DFT results

crystal & symmetry & theory & atomic volume [Å^3/atom] & measured \\
\hline
HfTiO4 & I41/a & r²SCAN & 11 & - \\
Nb3Ti2HfC3N3 & Cm, No. 8 & MACE-MPA-0 (machine-learned potential) & 11 & - \\
BaCaLiMgZn2 & Pm & SevenNet-0 (machine-learned potential) & 27 & - \\
AlIn2PSb2 & Cm, No. 8 & PET-OMAD-S (machine-learned potential) & 29 & - \\
B2 AlNi & Pm-3m, No. 221 & MEAM (force field) & 12 & volume = 11.96 Å³/atom (diffraction) \\
VCoSi & F-43m & MACE-MPA-0 (machine-learned potential) & 14 & VCoSi (Pnma): volume = 12.23 Å³/atom (293 K, diffraction) \\
AlGaNAs & P3m1, No. 156 & MACE-MPA-0 (machine-learned potential) & 17 & - \\
ZnGaInO4 & R3m, No. 160 & SevenNet-0+D3(BJ) (machine-learned potential) & 12 & - \\